First-principles data

Formula, Space group, Case, Method, Remark, Result, experimental value
NbLi₃S₂Se₂, "Cmm2, orthorhombic", -, RS-DDH, -, theoretical minimum direct band gap 4.706 eV, -
gallium iron oxide (FeGaO₃), "P6₃/mmc, hexagonal", spins up-down-up-down, LDA+U, -, total magnetic moment per atom 0.00 μ_B/atom, "FeGaO3 (orthorhombic Pc2_1n, Pna21): saturation moment per atom = 0.09 μB (ceramic, 5 K, vibrating sample magnetometry)"
Ni7Sn, P-6m2, "-3.6% biaxial strain in the (0001) plane, other dimensions held", SCAN+rVV10, -, mean density of states in a window of roughly ±0.2 eV centred on EF 0.937 states/eV per atom; spin polarization near the Fermi level -58.74 %; highest spin magnetic moment among all atomic sites 0.737 μ_B, -
Cu2CdO4, I41/a, +3% biaxial strain in the (001) plane, r2SCAN meta-GGA, -, volume 11.2 Å^3/atom, -
As₂S₂Se, "R3m, rhombohedral", -, PET-OMAD-S+D3(BJ) (machine-learned potential), -, elastic constant C44 33.30 GPa; ν (Hill average) 0.270, -
Sn7C7Si2, P3m1, -, SevenNet-l3i5 (machine-learned potential), doubtful: it relaxed to a cell whose proportions differ from the given one's by over 8%, volume 17.7 Å^3/atom, -
Hg₂CdZn₂Se₂Te₃, "P1, triclinic", Cm order with 46% unlike pairs, HSE06 hybrid DFT, doubtful: it includes the strain energy of another functional's geometry, total energy with respect to the Cm configuration with 54% unlike-atom pairs 0.090 meV atom⁻¹, -
Co₄TaGe₆, "I4̄2m, tetragonal", -, HSE06 hybrid DFT, "doubtful: the average over energy may be far from the value at the Fermi level itself, and can even change the other way", mean density of states in a window of roughly ±0.4 eV centred on EF 0.346 states/eV per atom, -